Calculated properties

monoclinic Na2H2ClF3 in Pm | QSGW | theoretical band gap: 9.89 eV
Cs2SCl4Br2 in I4/mmm | DFT (r2SCAN) | mean electronic relative permittivity: 3.564 | long-wavelength refractive index (mean over directions): 1.888 | birefringence (extraordinary less ordinary index): 0.116
D022 TaAl3, +1.5% shear strain between [100] and [001] | OFR2 | theoretical band gap: 0.00 eV [experimental value: unstrained TaAl3 (I4/mmm): band gap = 0 eV (metallic, no gap)]
trigonal Sr3SSe2 in P-3m1 | PBEsol+D3(BJ) | volume: 27.7 Å³/atom
cubic CaPdTe in F-43m | RPA@r2SCAN | formation energy: -1.16 eV/atom
1T-TiS2 in P-3m1, -2% uniaxial strain along [11-20] | DFT (LDA) | density of states within about 0.2 eV of the Fermi level: 0.245 states/eV per atom | mean Fermi velocity: 4.057 10⁵ m/s | energy relative to the unstrained cell: 3.540 meV/atom | uniaxial stress, positive in tension: -3.176 GPa
rock salt GaN, +4.5% biaxial strain in the (110) plane, other dimensions held | DFT (r2SCAN) (remark: without LO-TO splitting) | highest zone-center phonon: 165 cm-1 [experimental value: unstrained GaN (F-43m): highest zone-centre phonon = 552 cm⁻¹]
2H delafossite CuAlO2, -1% biaxial strain in the (11-20) plane | PET-OMat-S (machine-learned potential) | mean lattice thermal conductivity at 300 K: 48.80 W/(m K) | lattice thermal conductivity across the c axis at 300 K: 46.79 W/(m K) | lattice thermal conductivity along the c axis at 300 K: 52.84 W/(m K) | mean lattice thermal conductivity at 300 K with a single isotope of each element: 49.52 W/(m K) [experimental value: unstrained CuAlO2 (delafossite, R-3m): thermal conductivity = 3.5 W/(m K) (298 K, bulk material), thermal conductivity = 3.5 W/(m K) (298 K)]
tetragonal Y2ZnIn in P4/mmm | vdW-DF-cx | elastic constant C13: 54.18 GPa | elastic constant C33: 85.56 GPa | elastic constant C44: 57.29 GPa | Poisson's ratio (Hill average): 0.269 | longitudinal speed of sound in a polycrystal: 4.218 km/s | transverse speed of sound in a polycrystal: 2.371 km/s
tetragonal AuGaSe2 in P42/m, +1% biaxial strain in the (110) plane | SCAN0 | theoretical band gap: 4.21 eV
tetragonal ZnIn2SiN4 in I-42m, on the lattice of ZnIn2GeN4 | hybrid DFT (HSE06) | theoretical smallest direct gap: 2.064 eV
cubic KBaLaWO6 in F-43m | WC | theoretical smallest direct gap: 2.572 eV
tetragonal RbCdAs in P4/nmm | DFT-PBEsol (remark: without LO-TO splitting) | highest zone-center phonon: 171 cm-1
orthorhombic RhP in Cmcm | DFT (LDA) | density of states within about 0.2 eV of the Fermi level: 0.566 states/eV per atom | mean Fermi velocity: 3.740 10⁵ m/s
monoclinic Sr4CdHgAs4 in Cm | r2SCAN+D4+SOC | electron effective mass: 0.11 m_e
La2Ni2GeP in P-6m2 | DFT-PBEsol | elastic constant C33: 144.2 GPa | elastic constant C44: 47.50 GPa | Drude plasma energy (mean over directions): 2.859 eV | Drude plasma energy (in the basal plane): 3.417 eV | Drude plasma energy (along c): 1.084 eV | resistivity times mean free path, ρλ (mean over directions): 23.81 10⁻¹⁶ Ω m²
trigonal Pb3Ga3Ge2SbO14 in P321 | DFT (r2SCAN) | lowest optical phonon at the zone centre (negative if imaginary): 11.72 cm⁻¹
BaCa3Se4 in P4/mmm | DFT (LDA) | hole mass (harmonic mean over directions): 0.358 m_e
rhombohedral Cd2Zn3S2Te3 in R3m, +1.6% biaxial strain in the (0001) plane | DD-RSH-CAM | theoretical band gap: 1.32 eV
AgCu2Al in P4/mmm | MS-B86bl | volume: 13.6 Å³/atom
monoclinic Cu3InGa2Te6 in Cm | PET-OMAD-S (machine-learned potential) | formation energy: -0.17 eV/atom
orthorhombic ordered Sn0.5Ge0.5O2 in Cmmm | DFT (LDA) | formation energy: -2.03 eV/atom
cubic TiCu2Ga in F-43m | DFT-PBEsol | formation energy: -0.22 eV/atom
rhombohedral Cs2HfBr6 in R-3m | GAM | theoretical band gap: 3.18 eV